First-principles data

- Ru2PtAl3 (P4/mmm): PET-OMat-S (machine-learned potential) shear modulus (Hill average) 93.04 GPa, Young's modulus (Hill average) 240.2 GPa, elastic constant C11 285.7 GPa, elastic constant C12 161.5 GPa, elastic constant C13 124.7 GPa, elastic constant C33 332.2 GPa
- imiterite (Ag2HgS2), (010) facet, 11.8 Å film: HSE12s calculated smallest direct gap 1.744 eV
- SrS2 (C2/c), phosphorus replacing sulfur (P(S)), 1 in 16: HSE (remark: doubtful) calculated widest gap near the Fermi level 1.057 eV; vs expt.: SrS2 (C2/c): band gap 2.47 eV (nanostructure, diffuse reflectance)
- rock-salt CeN: r²SCAN volume 16 Å³/atom; vs expt.: volume 15.73 Å³/atom (diffraction)
- SrPb3Sb2O (Imm2): r²SCAN (remark: doubtful: the cell and its end members may not have kept one structure) energy of mixing from Sr4Sb2O and Pb4Sb2O in the I4mm structure -48.88 meV/atom
- TiCrIr6 (P-6m2), neutral carbon interstitial (C(i)), 24-atom cell: optB88-vdW density of states within about 0.4 eV of the Fermi level 0.646 states/eV per atom
- Ga7NP2As4 (P1), neutral vacancy on the gallium sublattice (V(Ga)) (site 4 of 7), 28-atom cell, from the pure elements: GGA-PBEsol (remark: doubtful: this method may have relaxed the cell to another structure than the given one) formation energy 3.2 eV
- Pd3AuSn6 (R-3m): rev-vdW-DF2 density of states within about 0.2 eV of the Fermi level 0.344 states/eV per atom